{"compound": "MgTiN2", "space_group": "R-3m", "method": "G0W0 with the Wannier-Mott model (from r2SCAN)", "remark": "with the binding by the Wannier-Mott model", "lowest G₀W₀-BSE excitation energy at Q = 0 [eV]": 2.47}
{"compound": "cristobalite-type BPO₄", "space_group": "#82", "method": "hybrid DFT (HSE06)", "computed energy band gap [eV]": 9.48}
{"compound": "LaYO2(O2)", "space_group": "Cm", "system": "Cd on Y's site", "method": "r2SCAN, against HSE06's band edges", "acceptor ionization energy ΔEA from the valence band edge [eV]": 1.35, "depth ΔE of the deepest defect level from the closer of Ec and Ev [eV]": 1.35}
{"compound": "Mn₃Co₄Ge", "space_group": "#139", "method": "r2SCAN, from the Fermi surface", "average Drude plasma frequency [eV]": 2.82}
{"compound": "Mg₂CdZn₂Te₅", "space_group": "#119", "system": "lithium substituting for magnesium", "method": "the study of a defect (r2SCAN+rVV10, against HSE06's band edges, with one trapped carrier's self-interaction removed)", "impurity formation energy for a Fermi level at the center of the band gap [eV]": 0.02}
{"compound": "Sc₇SbS₅", "space_group": "#63", "method": "r2SCAN+rVV10", "elongation of the Wulff shape": 1.26, "Wulff shape flatness": 1.06, "relative area of the most exposed facet family in the Wulff construction [%]": 55, "average surface energy of the equilibrium crystal shape [J m⁻²]": 1.03, "E_f of a 5 nm nanoparticle [eV per atom]": -1.693, "equilibrium crystal shape (ECS) sphericity Ψ": 0.87}
{"compound": "ZrTi₂Te", "space_group": "#63", "method": "DFT (r2SCAN)", "shear modulus of elasticity [GPa]": 31, "Young's modulus [GPa]": 86}
{"compound": "(100)-oriented cristobalite-type PON surface", "space_group": "#24", "method": "DFT (r2SCAN)", "ionisation energy [eV]": 8.72}
{"compound": "(010)-oriented Ag₈Ga₇SbSe₈S₈ surface", "space_group": "#1", "method": "DFT (r2SCAN)", "E_surf [J m⁻²]": 0.27}
{"compound": "Ca4Fe9O17", "space_group": "P1", "method": "r2SCAN+U", "remark": "the magnetic order is undecided", "largest atomic magnetic moment [μB]": 3.98, "spontaneous magnetization [T]": 0.00, "ferromagnetic stabilization energy relative to the lowest competing magnetic order [meV per magnetic atom]": -96}
{"compound": "I-Cu₂WS₄", "space_group": "#121", "method": "hybrid DFT (HSE06)", "computed energy band gap [eV]": 2.34, "expt.": "band gap 2.1 eV (powder, diffuse reflectance)"}
{"compound": "Pr2WN4", "space_group": "Fddd", "method": "the study of doping limits (r2SCAN, against HSE06's band edges)", "p-type dopability limit above the valence band edge [eV]": 0.97}